Computed values

Task: estimate the HSEsol+SOC result for NiTi2W (#225) (+1% axial strain in the [001] direction).
Answer: computed bandgap 0.00 eV

Task: estimate the HSEsol+SOC result for ZrPtS3Te (P3m1) (+1% biaxial strain in the (0001) plane, other dimensions held).
Answer: computed direct gap E_g,dir 1.032 eV

Q: What does optPBE-vdW give for GeNiTa (#189)?
A: The formation energy per atom is -0.31 eV atom⁻¹.

Task: estimate the r2SCAN meta-GGA result for Nb3As (Pm-3n).
Answer: lowest zone-centre optic mode frequency (negative when imaginary) 137.3 cm^-1, electron-phonon mass enhancement parameter λ 0.389 and conduction-electron mean free path at 300 K 4.954 nm

Task: estimate the PET-OMAD-S (machine-learned potential) result for Ca3SSe2 (#71).
Answer: polycrystalline shear modulus in the Voigt-Reuss-Hill approximation 34.89 GPa, Young's modulus (Voigt–Reuss–Hill average) 85.79 GPa, Hill-averaged Poisson ratio 0.230, longitudinal sound speed in the polycrystalline material 5.298 km/s, v_t (polycrystal) 3.139 km/s and Debye temperature from elastic constants 357.6 K

Q: What does DFT-LDA give for YNbSe4 (C2/c) (remark: doubtful: it includes the strain energy of another functional's geometry)?
A: The formation energy per atom is -1.09 eV atom⁻¹.

Task: estimate the DFT (PBEsol) result for HfMnAu4 (P4/mmm) (at 16 GPa).
Answer: total magnetic moment per atom 0.64 Bohr magnetons per atom

Task: estimate the r2SCAN+rVV10 result for GeInSSb (#156).
Answer: hole conductivity effective mass (directional harmonic mean) 0.254 m0

Task: estimate the r2SCAN meta-GGA result for BaBr2Cl2Sr (#99).
Answer: average high-frequency dielectric constant 2.942, orientationally averaged refractive index in the long-wavelength limit 1.715 and birefringence Δn (n_e − n_o) -0.003

Q: What does DD-r2SCANH give for Hg3Zn5S7Se (P3m1)?
A: The computed direct gap E_g,dir is 1.581 eV.

Task: estimate the DFT (PBEsol) result for BeGe2MgP4 (#82) ((110) biaxial strain, ε = +1%).
Answer: volume 19.8 Å³/atom

Q: What does r2SCAN meta-GGA give for Ag2BaSb2Sr (#164)?
A: The volume is 30.2 Å³/atom.

In experiments on ClRb (Fm-3m), the volume is 35.60 Å³/atom (diffraction).
Q: What does BLYP give for ClRb (#194)?
A: The volume is 39.7 Å³/atom.

Q: What does PET-OMat-S (machine-learned potential) give for Ge4Pd3PtTi4 (#215)?
A: The volume is 17.7 Å³/atom.

Task: estimate the DFT-LDA result for CdMgS3Sn (#156) ((11-20) biaxial strain, ε = +1%).
Answer: E_strained − E_unstrained 1.540 meV per atom and avg. in-plane stress (+ = tension) 1.300 GPa

Task: estimate the DFT (PBEsol) result for CoLu3Ni2 (#123).
Answer: density of electronic states g(E) within roughly 0.4 eV on either side of the Fermi level 0.636 states/eV per atom, spin polarisation of the electronic states near the Fermi level -0.06 %, max. Γ phonon freq. (computed cell) 166.7 cm^-1 and largest local spin magnetic moment μ_spin 0.500 μ_B